Calculated properties

DFT-PBEsol predicts that Pt4Pd3In (space group I4/mmm) has a K_0 of 228 GPa.

WC predicts that niobium trialuminide (space group No. 221) has a mean atomic volume of 15.7 Å³ per atom.

DD-RSH-CAM predicts that TeSO6 (space group No. 148) has a calculated direct gap E_g,dir of 4.155 eV.

GFN1-xTB (tight binding) gives In4P2AsSb (space group No. 115) (remark: without LO-TO splitting) a maximum zone-center phonon frequency (no LO-TO splitting) of 333 cm-1.

evGW0@r2SCAN predicts that 4H-gallium selenide (under uniaxial strain of +2% in the [11-20] direction) has a calculated E_g of 1.74 eV. When GaSe (P63mc) is measured, the band gap is 3.5 eV (film, 1 layer, 77 K, scanning tunnelling spectroscopy).

DFT-PBEsol gives CsInBr3 (space group No. 44) ((001) plane strained biaxially by -1.5%) (remark: without LO-TO splitting) a maximum zone-center phonon frequency (no LO-TO splitting) of 228 cm-1.

r2SCAN+D4 predicts that Be2CdZn3Te6 (space group P3m1) (remark: doubtful: it includes the strain energy of another functional's geometry) has an E_f of -0.48 eV per atom.

r2SCAN+D3(BJ)-ATM gives Mg2CdZnSe4 (space group Pmm2) an ε(0) of 8.0.

MS0 gives TaNb5C3 (space group No. 146) an average DOS within approximately ±0.2 eV of the Fermi level of 0.285 states/eV per atom.

hybrid DFT (HSE06) predicts that CuCdAs (space group P63mc) (on the lattice of CuZnAs) (remark: without LO-TO splitting) has a maximum zone-center phonon frequency (no LO-TO splitting) of 244 cm-1.

DFT (r2SCAN) predicts that yuanjiangite (AuSn) (under uniaxial strain of -0.5% in the [11-20] direction) has a calculated E_g of 0.00 eV. Experiment gives unstrained AuSn (B8_1, P63/mmc) a band gap of 0 eV (a metal, no gap).

Stillinger-Weber (force field) gives Cd8S2Te3Se3 (space group No. 1) a mean atomic volume of 29.1 Å³ per atom.

r2SCAN+SOC gives Mg3Sn2Te5 (space group No. 12) (remark: doubtful: it includes the strain energy of another functional's geometry) an E_f of -0.66 eV per atom.

r2SCAN+rVV10 gives Al3Ni2 (space group No. 71) ((100) plane strained biaxially by +2%) a mean atomic volume of 13.2 Å³ per atom.

HSE12s predicts that BaCa2Zn2 (space group No. 65) has a lowest zone-center optical phonon frequency (negative if imaginary) of 53.88 cm-1.

DFT-PBEsol predicts that TiZrZn2 (space group No. 225) has an E_f of -0.24 eV per atom.

hybrid DFT (HSE06) gives Ti4GaIn (space group P-6m2) a lowest zone-center optical phonon frequency (negative if imaginary) of 87.96 cm-1.

hybrid DFT (HSE06) gives MgCdIn (space group No. 216) a calculated E_g of 0.00 eV.

DFT (r2SCAN) gives zinc-blende gallium nitride ((110) plane strained biaxially by +1.2%) an ε(0) of 10.2. Measurements on unstrained GaN (zincblende, F-43m) find a static permittivity of 9.3.

BEEF-vdW gives CaAu2AgZn2 (space group No. 164) (remark: without LO-TO splitting) a maximum zone-center phonon frequency (no LO-TO splitting) of 178 cm-1.

DFT-PBEsol gives CaLaNO (space group R3m) a lowest zone-center optical phonon frequency (negative if imaginary) of 120.5 cm-1, a direction-averaged optical dielectric constant of 6.172, an average κ_L at 300 K of 4.552 W/mK, a κ_ph(300 K) perpendicular to the c axis of 5.093 W/mK, a c-axis κ_lat at 300 K of 3.469 W/mK and a mean phonon thermal conductivity κ_ph at 300 K, excluding phonon-isotope scattering of 4.562 W/mK.

hybrid DFT (HSE06) gives AgSi (space group No. 11) (lattice parameters set to MgSi values) a calculated E_g of 0.00 eV.

vdW-DF-cx gives Cd2Si3GeO10 (space group No. 2) (remark: doubtful: it includes the strain energy of another functional's geometry) an E_f of -2.25 eV per atom.

DFT-PBEsol predicts that LaZrNi4Ga2 (space group P-6m2) has a calculated E_g of 0.00 eV.